Computed values

Crystal; Symmetry; System; Method; Remark; Result; expt.
CoPtNi2Si4; Pm; +1.6% uniaxial strain along [100], other dimensions held; GFN1-xTB (tight binding); doubtful: it relaxed to a cell whose proportions differ from the given one's by over 8%; "E(ε) − E(0) 2.207 meV/atom; uniaxial normal stress (compression negative) 3.180 GPa"; -
LuAu2; I4/mmm; -; AM05; -; "D(E) averaged from about 0.2 eV below to about 0.2 eV above EF 0.317 states/eV per atom; ⟨vF⟩ 7.283 10⁵ m/s"; -
Ag2InSn; P3m1; -1% biaxial strain in the (0001) plane; SevenNet-0 (machine-learned potential); -; mean atomic volume 23 Å3/atom; -
W2MoCrC4; Pmm2; Pmm2 order with 22% unlike pairs; r2SCAN meta-GGA; -; mean atomic volume 10 Å3/atom; -
CdTeMoO6; P-421m; -1.2% biaxial strain in the (001) plane; rev-vdW-DF2; -; mean atomic volume 14 Å3/atom; unstrained CdTeMoO6 (P-421m): volume 14.07 Å³/atom (293 K, diffraction)
NiAg; R-3m; -; DFT (PBEsol); -; mean atomic volume 14 Å3/atom; -
MoIr9; P-6m2; -; PET-OMat-S (machine-learned potential); without LO-TO splitting; highest-frequency Γ mode without LO–TO splitting 235 cm⁻¹; -
ordered CdS0.5Se0.5; P3m1; +1.5% uniaxial strain along [0001], other dimensions held; Stillinger-Weber (force field); without LO-TO splitting; highest-frequency Γ mode without LO–TO splitting 359 cm⁻¹; -
LiTa2O5; Pmmn; -; r²SCAN+rVV10; doubtful: it includes the strain energy of another functional's geometry; formation energy -2.8 eV per atom; -
HfSnS4; -; nanosheet; revPBE; -; CBM depth below vacuum 6.1 eV; -
Y2ScBN4; P2/m; -; r²SCAN0; doubtful: the step to a band edge, which was taken from another method's bands, may not hold here; theoretical bandgap 2.2 eV; -
8H-SiC; P63mc; -1.5% uniaxial strain along [0001]; r2SCAN meta-GGA; -; "mh* (harmonic average over directions) 0.498 m0; E(ε) − E(0) 4.198 meV/atom; uniaxial normal stress (compression negative) -8.742 GPa"; unstrained SiC (6H, P63mc): hole mass 1 m_e